{"compound": "MnFe8Ni3", "space_group": "Pmmm", "system": "on the lattice of MnFe8Pd3", "method": "DFT (LDA)", "net spin moment [Bohr magnetons per atom]": 2.16}
{"compound": "CrAsS4", "space_group": "C2/m", "system": "C2/m starting geometry (form 1)", "method": "PBEsol+DMFT", "largest long-lived d-shell local moment in the paramagnetic state [μB]": 3.071, "maximum short-time (τ = 0) d-shell moment [μB]": 3.290}
{"compound": "Bi3Zn2Mg2Na", "space_group": "R-3m", "method": "PET-MAD-S 1.6 (machine-learned potential)", "polycrystalline shear modulus in the Voigt-Reuss-Hill approximation [GPa]": 16.99, "isotropic Young's modulus in the Voigt–Reuss–Hill (VRH) scheme [GPa]": 42.19, "c11 [GPa]": 67.93, "c12 [GPa]": 19.71, "c13 [GPa]": 10.29, "c33 [GPa]": 39.53}
{"compound": "zeta′-SnAu5", "system": "(0001) plane strained biaxially by +3%, remaining dimensions unchanged", "method": "DFT-PBEsol", "remark": "doubtful: the k-mesh, or the interpolation on it, may be too coarse", "electronic DOS in a window of about ±0.2 eV centered on the Fermi energy [states/eV per atom]": 0.315, "strain energy Es [meV/atom]": 27.99}
{"compound": "carbon diselenide", "space_group": "Pnma", "method": "PBEsol+D3(BJ)", "theoretical electronic band gap [eV]": 2.37}
{"compound": "SnCr2NiO6", "space_group": "R3", "method": "SevenNet-0 (machine-learned potential)", "c44 [GPa]": 71.09, "ν_VRH": 0.328, "vL (polycrystal) [km s⁻¹]": 6.658, "transverse wave speed cT in a polycrystalline solid [km s⁻¹]": 3.367, "Debye temperature from elastic constants [K]": 507.4}
{"compound": "Mn4Se3S", "space_group": "P-43m", "method": "SevenNet-0 (machine-learned potential)", "remark": "not the ground state", "polycrystalline shear modulus in the Voigt-Reuss-Hill approximation [GPa]": 14.62, "isotropic Young's modulus in the Voigt–Reuss–Hill (VRH) scheme [GPa]": 40.30, "c11 [GPa]": 66.77, "c12 [GPa]": 49.20, "c44 [GPa]": 20.58, "ν_VRH": 0.378}
{"compound": "UAg2Si2", "space_group": "P4/nmm", "method": "PET-OMat-S (machine-learned potential)", "lowest ω_opt(Γ) (< 0 if imaginary) [cm^-1]": -75.60}
{"compound": "MoVTi2S8", "space_group": "Pmm2", "method": "BEEF-vdW", "electronic DOS in a window of about ±0.4 eV centered on the Fermi energy [states/eV per atom]": 0.475}
{"compound": "Hf2ZrO", "space_group": "Cc", "system": "+1% biaxial strain in the (001) plane", "method": "DFT (r2SCAN)", "electronic DOS in a window of about ±0.2 eV centered on the Fermi energy [states/eV per atom]": 0.310, "strain energy Es [meV/atom]": 3.147, "average in-plane stress (tensile positive) [GPa]": 2.826}
{"compound": "chalcopyrite zinc tin antimonide", "system": "uniaxially strained by +1.5% along [100]", "method": "vdW-DF-C09", "strain energy Es [meV/atom]": 0.832, "uniaxial tensile stress (negative in compression) [GPa]": 0.564}
{"compound": "Ag2GeS2Te", "space_group": "Cmc21", "method": "MACE-MPA-0 (machine-learned potential)", "compression modulus [GPa]": 41}
{"compound": "La3Y2ScO9", "space_group": "P3m1", "method": "DFT (r2SCAN)", "remark": "doubtful", "me* [m₀]": 1.74}
{"compound": "hexagonal InNi3", "observed": "formation enthalpy -47.1 kJ/mol (at 298 K)", "method": "RPA@PBEsol", "remark": "doubtful: it includes the strain energy of another functional's geometry", "heat of formation [eV/atom]": -0.09}
{"compound": "InZn2Y2", "space_group": "P4/mbm", "method": "hybrid DFT (HSE06)", "remark": "doubtful", "electronic DOS in a window of about ±0.2 eV centered on the Fermi energy [states/eV per atom]": 0.590}
{"compound": "Zn6PdNiRh4", "space_group": "I4/mmm", "method": "DFT (LDA)", "remark": "doubtful: it includes the strain energy of another functional's geometry", "heat of formation [eV/atom]": -0.39}
{"compound": "YDS", "space_group": "Fd-3m", "method": "hybrid DFT (HSE06)", "theoretical Eg^dir [eV]": 6.806}
{"compound": "Cu4P2O9", "space_group": "Pnma", "method": "r2SCAN+rVV10", "largest single-site spin moment (m_max) [μB]": 0.725}
{"compound": "Sn2AgYS4", "space_group": "P2/m", "method": "hybrid DFT (HSE06)", "remark": "doubtful: it includes the strain energy of another functional's geometry", "heat of formation [eV/atom]": -0.86}
{"compound": "vanadium(IV) sulfide", "space_group": "Pa-3", "system": "noncollinear tetrahedral spin configuration", "method": "LDA+U", "largest single-site spin moment (m_max) [μB]": 2.187, "relative energy (FM start = 0) [meV per V atom]": 98.82}
{"compound": "Pt3Si", "space_group": "C2/m", "system": "+1.5% biaxial strain in the (001) plane, other dimensions held", "method": "CHGNet 0.3.0 (machine-learned potential)", "strain energy Es [meV/atom]": 7.846, "average in-plane stress (tensile positive) [GPa]": 5.669}
{"compound": "nickel(II) metaborate", "space_group": "C2/c", "system": "↑↑↓↓ spin order", "method": "WC", "largest single-site spin moment (m_max) [μB]": 1.577, "magnetic energy difference E − E(FM start) [meV per Ni atom]": -0.128}
{"compound": "BaPtTeS6", "space_group": "P-31m", "method": "MS2", "remark": "doubtful: it includes the strain energy of another functional's geometry", "heat of formation [eV/atom]": -0.40}
{"compound": "CuAg3Co3Ir", "space_group": "P-4m2", "method": "DFT-PBEsol", "electronic DOS in a window of about ±0.2 eV centered on the Fermi energy [states/eV per atom]": 1.065, "spin polarization near the Fermi level [%]": -65.86, "largest single-site spin moment (m_max) [μB]": 1.793, "uniaxial magnetocrystalline anisotropy constant Ku (positive for easy axis) [MJ/m³]": 0.870, "orbital moment of the most magnetic element [μB]": 0.087}